Task: estimate the DFT-PBEsol result for LuYSi₂O₇ (C2, No. 5) (uniaxial [010] strain of +2.25%, laterally clamped).
Answer: calculated bandgap energy 4.70 eV

Q: What does DFT-PBE give for a sheet of InSbTe3 (+0.75% biaxial strain in its plane) (remark: doubtful)?
A: The E_vac − E_CBM is 4.58 eV.

Task: estimate the DFT-r2SCAN result for YKS₂ (R3̄m, No. 166) (+0.5% axial strain in the [112̄0] direction).
Answer: c-axis lattice parameter 21.92 Å, theoretical density 3.075 g/cm^3, average nearest-neighbour interatomic distance 2.870 Å, smallest first-neighbour distance of potassium 3.190 Å, longest K bond length in the first coordination shell 3.193 Å and average transverse strain -0.122 %
Measurements on unstrained YKS2 (R-3m) find c = 21.884 Å (X-ray diffraction).

Task: estimate the EAM (force field) result for CuAg (P4/mmm, No. 123).
Answer: lowest q = 0 optical phonon frequency ν_opt (minus sign if imaginary) 138.0 1/cm

Q: What does HSE06@PBE give for Ta₂O₅ (Cmmm, No. 65)?
A: The calculated bandgap energy is 3.97 eV.
In the lab, Ta2O5 (phase not stated) shows a band gap of 3.9 eV.

Task: estimate the PET-OMat-S (machine-learned potential) result for Sn4SeTe3 (P4/mmm) (-4.5% biaxial strain in the (001) plane).
Answer: lowest q = 0 optical phonon frequency ν_opt (minus sign if imaginary) -33.21 1/cm

Q: What does DFT-PBEsol give for GaY₂N₃ (I4/mmm, No. 139) (remark: without LO-TO splitting)?
A: The highest-frequency Γ mode without LO–TO splitting is 709 1/cm.

Task: estimate the SevenNet-l3i5 (machine-learned potential) result for AlYO₃ (P3m1, No. 156).
Answer: lowest q = 0 optical phonon frequency ν_opt (minus sign if imaginary) 130.6 1/cm

Q: What does PET-MAD-S 1.6 (machine-learned potential) give for PtNiGe2 (Pmc21) (-1.2% biaxial strain in the (001) plane)?
A: The E_strain is 1.848 meV per atom and the mean in-plane stress (negative in compression) is -1.714 GPa.

Task: estimate the GFN1-xTB (tight binding) result for fcc Ir (Fm-3m).
Answer: mean atomic volume 15.2 Å³/atom
In the lab, Ir (Fm-3m) shows a volume of 14.15 Å³/atom (diffraction).

Task: estimate the PW91 result for CoRh (R3̄m, No. 166).
Answer: mean density of states in a window of roughly ±0.2 eV centred on EF 1.583 states/eV per atom, average electron speed at the Fermi level 3.465 10⁵ m/s, spin polarization near the Fermi level -22.97 %, maximum site-projected spin moment 1.776 μ_B and structural energy difference relative to the P3̄m1 form 3.72 meV per atom

Task: estimate the AM05 result for AlTaHfC (P3̄m1, No. 164).
Answer: mean density of states in a window of roughly ±0.2 eV centred on EF 0.307 states/eV per atom

Q: What does HSE06@PBE give for Al₂LuLaO₆ (R32, No. 155)?
A: The calculated smallest direct gap is 7.238 eV.

Q: What does DFT-PBE give for Na2TaNbO6 (R3) (+1.5% uniaxial strain along [0001], other dimensions held) (remark: doubtful)?
A: The smallest first-neighbour distance of sodium is 2.477 Å.

Q: What does DFT-r2SCAN give for BaSrZr2O6 (Pmm2) (+1.5% biaxial strain in the (001) plane, other dimensions held)?
A: The average nearest-neighbour interatomic distance is 2.252 Å and the longest O bond length in the first coordination shell is 2.148 Å.

Q: What does DFT-r2SCAN give for Al₃As₂Sb (P3m1, No. 156) ((112̄0) in-plane biaxial strain of -4.5%)?
A: The calculated smallest direct gap is 0.927 eV.

Q: What does DFT-PBEsol give for antiperovskite AlCo₃C (in the unit cell of Co₃ZnC) (remark: doubtful)?
A: The mean density of states in a window of roughly ±0.2 eV centred on EF is 0.510 states/eV per atom.

Task: estimate the DFT-PBE result for TiVP4O14 (P1) (+2% biaxial strain in the (001) plane).
Answer: longest O bond length in the first coordination shell 1.630 Å and lattice strain perpendicular to the (001) planes -1.634 %

Task: estimate the DFT-HSE06 result for PbCs₂S₃ (Cmcm, No. 63).
Answer: calculated bandgap energy 1.28 eV

Task: estimate the DFT-PBE result for SnSiN₂O (Cc, No. 9).
Answer: lowest q = 0 optical phonon frequency ν_opt (minus sign if imaginary) 114.3 1/cm, one-third of the trace of the high-frequency dielectric tensor 4.077 and polarization-averaged long-wavelength refractive index 2.019

Task: estimate the HSE06@PBE result for a two-dimensional crystal of SnS₂.
Answer: calculated bandgap energy 2.37 eV

Q: What does rev-vdW-DF2 give for WSbBr (P6̄m2, No. 187)?
A: The theoretical density is 9.618 g/cm^3, the average nearest-neighbour interatomic distance is 2.751 Å, the cell parameter a is 3.219 Å, the c-axis lattice parameter is 14.83 Å and the Sb-site bond length averaged over the 3 nearest neighbours is 2.819 Å.

Task: estimate the DFT-r2SCAN result for Hg₄Pt (Im3̄m, No. 229).
Answer: mean atomic volume 25.0 Å³/atom
In the lab, it shows a volume of 23.83 Å³/atom (diffraction).

Q: What does DFT-PBEsol give for Hf₂SrBaO₆ (P4/mmm, No. 123) (at a pressure of 6 GPa)?
A: The calculated bandgap energy is 3.59 eV.

Task: estimate the PBE0@PBE result for SnC3 (P-4m2) (+1.6% uniaxial strain along [001]).
Answer: calculated smallest direct gap 2.160 eV

Q: What does DFT-PBE give for SnTiSr₂O₆ (P4/mmm, No. 123)?
A: The mean atomic volume is 13.0 Å³/atom.

Q: What does rev-vdW-DF2 give for B2NP (P-3m1)?
A: The theoretical density is 3.533 g/cm^3, the average nearest-neighbour interatomic distance is 1.929 Å, the cell parameter a is 2.639 Å, the c-axis lattice parameter is 5.190 Å and the B-site bond length averaged over the 3 nearest neighbours is 1.848 Å.

Task: estimate the B3LYP result for Ti₂SrBaO₆ (P4mm, No. 99).
Answer: calculated smallest direct gap 4.053 eV
Measurements on Ti2SrBaO6 (alloy, Pm-3m) find a smallest direct gap of 3.96 eV (film, optical transmittance).

Task: estimate the DFT-r2SCAN result for FeBaO₃ (Pm3̄m, No. 221) (in the unit cell of SrFeO₃).
Answer: mean density of states in a window of roughly ±0.2 eV centred on EF 0.175 states/eV per atom, spin polarization near the Fermi level 10.45 % and maximum site-projected spin moment 3.271 μ_B

Task: estimate the DFT (LDA) result for a two-dimensional crystal of ReNbS₄.
Answer: E_vac − E_CBM 4.77 eV

Task: estimate the DFT-PBE result for In3As2Sb (P3m1).
Answer: mean atomic volume 32.3 Å³/atom

Task: estimate the EAM (force field) result for Al₁₀MoW (P312, No. 149).
Answer: lowest q = 0 optical phonon frequency ν_opt (minus sign if imaginary) 46.42 1/cm